Indium-site lead in orthorhombic In2MnTeO8 (No. 65) (1 in every 4 substituted) was studied in DFT-r2SCAN, where its substitution energy equals 2.62 eV.
monoclinic La3In2Ga2(010) surface (No. 12) (film thickness 10.4 Å) was studied in r2SCAN+SOC (remark: doubtful: it includes the strain energy of another functional's geometry), where its surface energy equals 0.97 J/m2.
Within N12, the neutral indium vacancy (site 2 of 2) in rhombohedral RbScIn2Cl6 (No. 146) (30-atom supercell) is found to have a net spin magnetic moment per cell of 0.982 Bohr magnetons and a largest atomic spin magnetic moment of 0.332 Bohr magnetons.
A 2D slab of monoclinic InSb5Se4Te5 (No. 8) (layer number N = 1) was studied in r2SCAN+D3(BJ), where its reciprocal of the direction-averaged inverse hole effective mass equals 0.402 mₑ.
Experiment gives GeO2 (P42/mnm) a volume of 9.22 Å³/atom (diffraction). Within PET-OMat-S (machine-learned potential), rutile GeO2 (P42/mnm) is found to have an average volume per atom of 9.8 Å³/atom.
Within DFT-r2SCAN, copper-site silver in orthorhombic YCuSnS3 (No. 40) (1 in every 6 substituted) is found to have an a of 10.31 angstrom, a unit-cell edge length b of 12.88 angstrom, a c-axis length of 4.032 angstrom, an average distance from the dopant site to its 4 nearest neighbors of 2.542 angstrom and a volumetric strain based on volume per atom of 1.102 %.
rhombohedral CsCrTe2 (No. 166) was studied in MS0 (remark: doubtful: it includes the strain energy of another functional's geometry), where its E_f equals -0.70 eV/atom.
monoclinic Nb3W4Mo4(110) surface (No. 12) (film thickness 8.9 Å) was studied in DFT-PBEsol, where its surface energy equals 3.28 J/m2.
orthorhombic Sn4Sb2TeSe (No. 42) was studied in r2SCAN+SOC, where its density of states within about 0.4 eV of the Fermi energy equals 0.412 states/eV per atom.
The (10-10) surface of Ti2V4W3 (P-3m1) (11.3 Å film) was studied in DFT-r2SCAN, where its mean nearest-neighbour (NN) spacing equals 2.575 angstrom, its extent of the slab's atomic coordinates along the surface normal equals 10.17 angstrom and its min. internuclear distance equals 2.438 angstrom.
monoclinic Au4Ag2Li3 (No. 12) was studied in DFT (LDA) (remark: doubtful: it includes the strain energy of another functional's geometry), where its E_f equals -0.35 eV/atom.
Within DFT-r2SCAN, rhombohedral GeSi13 (No. 160) is found to have an E_f of 0.01 eV/atom.
The (10-10) surface of La3PdSn3Ge2 (P-62m) (13.2 Å film) was studied in DFT-HSE06 (remark: doubtful), where its WF equals 2.62 eV.
Within DFT-PBEsol, NaCl-type neptunium arsenide(001) surface (film thickness 11.4 Å) is found to have a WF of 3.85 eV.
TiVO4 (Pmma) was studied in DFT-PBEsol, where its density of states within about 0.4 eV of the Fermi energy equals 0.410 states/eV per atom, its DOS spin polarization near EF equals 81.20 % and its largest atomic spin magnetic moment equals 0.820 Bohr magnetons.
Within rVV10, a 2D slab of triclinic AuCoF6 (No. 2) (3-layer slab) is found to have a net spin moment of 0.50 μB/atom.